First-principles data

PBEsol gives ScAlSi2O7 (C2) a V/N of 10.5 Å^3/atom. PBEsol gives a (100)-oriented Ti2CN surface (Pmmn, no. 59) (6.0 Å film) a WF of 3.75 eV. r2SCAN gives a (111)-oriented fluorite-type CoSi2 surface (18.4 Å film) a specific surface energy of 1.71 J/m2. LDA gives a neutral Tl vacancy in a sheet of Tl2O (36-atom cell) (remark: doubtful) a total spin moment ms of the cell of 0.000 Bohr magnetons and a largest atomic spin magnetic moment of 0.000 Bohr magnetons. LDA predicts that the (100) surface of W3Mo2 (C2/m) (12.8 Å film) has a WF of 4.63 eV. PBEsol gives a neutral Hf-on-Zr antisite defect in hafnium zirconium nitride (Hf3ZrN4) (Pm-3m, no. 221) (32-atom cell) an average outward movement of the atoms coordinating the defect site of -0.030 Å and a maximum displacement of a host atom from its unrelaxed position of 0.030 Å. PBE predicts that a neutral Ga-on-In antisite defect in indium gallium antimonide (InGa2Sb3) (P3m1, no. 156) (24-atom cell) has an average outward movement of the atoms coordinating the defect site of -0.115 Å and a maximum displacement of a host atom from its unrelaxed position of 0.141 Å. PBE predicts that NiCuAl2 intermetallic (P4/mmm, no. 123) has a K0 of 138 GPa. SevenNet-0 (machine-learned potential) predicts that Ba3Sn2RuO9 (P-3m1) has a formation energy per atom of -2.05 eV/atom. PBEsol gives a neutral Si-on-Pd antisite in Pd2Si (I4/mmm) (under +1.5% of biaxial strain in the (001) plane, 24-atom cell) a density of states within about 0.4 eV of the Fermi energy of 0.453 states/eV per atom. PBE predicts that orthorhombic La2CuO4 has a density of states within about 0.4 eV of the Fermi energy of 0.146 states/eV per atom. PBE+D3(BJ) gives lead zinc telluride (PbZnTe2) (P6_3mc, no. 186) a calculated E_gap of 0.37 eV. r2SCAN predicts that the (010) facet of indium gallium phosphide (InGa5P6) (Cm, no. 8) (5.8 Å film) has a VBM depth below vacuum of 5.65 eV. PET-OMat-S (machine-learned potential) predicts that TaNb3AsP3 (Cm, no. 8) has a K0 of 184 GPa. LDA gives Zr3TaC4 (Pm-3m) a density of states within about 0.4 eV of the Fermi energy of 0.241 states/eV per atom. RPBE gives a (010)-oriented Al3Ga3As4Sb2 surface (Cm, no. 8) (18.8 Å film) a VBM depth below vacuum of 4.60 eV. PBE gives Ta3CN2 (Amm2, no. 38) a V/N of 11.8 Å^3/atom. PBE gives the (10-10) surface of α-Zr (P63/mmc) (5.5 Å film) a WF of 4.51 eV. In experiments on Zr (P63/mmc), the work function is 4 eV (approximate mid-value of reported values). rSCAN gives a (010)-oriented Sb2SeTe2 surface (Pm, no. 6) (6.3 Å film) (remark: doubtful: it includes the strain energy of another functional's geometry) a specific surface energy of 0.36 J/m2. PBEsol gives scandium bismuth iron oxide (ScBi2FeO6) (R3, no. 146) a unit-cell parameter a of 5.644 Å and a cell length c of 14.07 Å. WC gives a (001)-oriented face-centered cubic Pb surface (12.3 Å film) (remark: doubtful: it includes the strain energy of another functional's geometry) a specific surface energy of 0.44 J/m2. When Pb (fcc, Fm-3m) is measured, the mean surface energy is 0.56 J/m². Vashishta (force field) gives zinc-blende InP (F-43m) a V/N of 25.3 Å^3/atom. Experimentally, it has a volume of 25.03 Å³/atom (diffraction). EAM (force field) predicts that the (010) facet of TiAl intermetallic (C2/m, no. 12) (13.2 Å film) has a specific surface energy of 1.22 J/m2. PBEsol predicts that Ti substituting for Ta in Ta2O5 (Pbam) (1 in 8) (remark: doubtful) has a total spin moment ms of the cell of 0.996 Bohr magnetons and a largest atomic spin magnetic moment of 0.234 Bohr magnetons.